## FeGa₂S₄ (iron thiogallate) [P3̄m1]
r2SCAN+rVV10 results
calculated Eg: 1.3 eV

## AgTl2TaO4 [Cm]
PBEsol results
⟨ε∞⟩: 5.484
isotropically averaged refractive index n(λ → ∞): 2.342

## Cu₄K₄SeS₃ [Imm2], biaxial ε∥ = +1.2%, (010) plane
r2SCAN results
remark: without LO-TO splitting
highest phonon wavenumber at q = 0 (without LO–TO splitting): 295 1/cm

## W₆SiAs [Pm3̄], at the lattice parameters of V₆SiAs
HSE06 results
calculated Eg: 0.0 eV

## SnBeLi₂Se₄ [I4̄]
r2SCAN results
volumetric mass density: 4.118 g/cm³
mean nearest-neighbour distance: 2.361 Å
unit-cell edge length a: 5.857 Å
unit-cell edge length c: 10.75 Å
mean distance d_avg of the 4 nearest atoms from the Sn site: 2.548 Å

## NbCa₂O₄ [I4/mmm]
HSE06 results
DOS within ~0.2 eV of EF: 0.273 states/eV per atom
G_VRH: 52.58 GPa
E_VRH: 141.1 GPa
elastic stiffness c11: 275.8 GPa
elastic stiffness c12: 37.89 GPa
elastic stiffness c13: 116.3 GPa

## GaAuZr [F4̄3m]
PBEsol results
remark: doubtful
⟨ε∞⟩: 22.85
isotropically averaged refractive index n(λ → ∞): 4.780

## MgZn₂Rh₄Ti [P4/mmm], at the lattice parameters of TiRh₄Zn₂Al
r2SCAN results
mean nearest-neighbour distance: 2.592 Å
mean distance d_avg of the 8 nearest atoms from the Mg site: 2.612 Å

## SiSbTe₃ [P2₁/m]
r2SCAN+rVV10 results
remark: without LO-TO splitting
highest phonon wavenumber at q = 0 (without LO–TO splitting): 268 1/cm

## Li2TeBr6 [R-3]
rVV10 results
elastic stiffness c33: 26.22 GPa
elastic stiffness c44: 6.72 GPa
highest zone-center phonon frequency of the computed cell: 253.9 1/cm
ν (Hill average): 0.275

## zinc-blende aluminium nitride, [110] axis strained by -3%, remaining dimensions unchanged
PBEsol results
static k value: 8
experiment: AlN (F-43m): static permittivity 8.07 (film, from the ellipsometric dielectric function)

## BaBi2ZrO6 [R-3], at 4.5 GPa
r2SCAN results
lowest optical phonon frequency at Γ (imaginary shown as negative): 46.00 1/cm
⟨ε∞⟩: 4.872
isotropically averaged refractive index n(λ → ∞): 2.207
optical anisotropy Δn (ne − no): -0.053

## In2Ga2P3Bi [Cmm2]
MS1 results
calculated Eg: 0.0 eV

## CdCu₂SiO₄ [C2/m], at the lattice parameters of Cu₂ZnSiO₄
BEEF-vdW results
calculated Eg: 1.1 eV

## cubic AlPt₃, uniaxial strain ε = -2.25% along [111]
MEAM (force field) results
strain energy Es: 5.917 meV atom⁻¹
σ_uniaxial (tensile > 0): -5.869 GPa

## BiS₂ (bismuth disulfide) [C2/c]
TPSS results
calculated Eg: 0.7 eV
experiment: BiS2 (monoclinic high-pressure phase, C2/m): band gap 1.1 eV (powder, UV-Vis-NIR spectroscopy)

## ZnBe₃SeTe₃ [Pm], +2% (100) biaxial strain, out-of-plane dimension fixed
PET-OMAD-S (machine-learned potential) results
remark: without LO-TO splitting
highest phonon wavenumber at q = 0 (without LO–TO splitting): 501 1/cm

## In₄GaP₄Bi [Imm2]
PET-MAD-S 1.6 (machine-learned potential) results
lowest optical phonon frequency at Γ (imaginary shown as negative): 27.90 1/cm

## Be₄CsP₃ [P4/mmm], uniaxial strain ε = -1% along [100]
r2SCAN results
remark: doubtful
static k value: 15

## SnAs2S2Te2 [R3m]
LDA results
formation energy from the elements: -0.2 eV/atom

## SnCuMg₂ [P4/mmm]
r2SCAN+SOC results
formation energy from the elements: 0.0 eV/atom

## NiCaF₆ [R3̄], [11̄00] axis strained by +4.5%, remaining dimensions unchanged
r2SCAN results
mean nearest-neighbour distance: 1.836 Å
shortest bond length from Ni to its first coordination sphere: 1.773 Å
longest Ni–neighbour distance in the first coordination sphere: 1.778 Å

## La2CuZnAl6 [P4mm]
LAK results
mean atomic volume: 20 Å^3/atom

## MgCd2ZnTe4 [P-42m]
PBEsol results
remark: doubtful
static k value: 11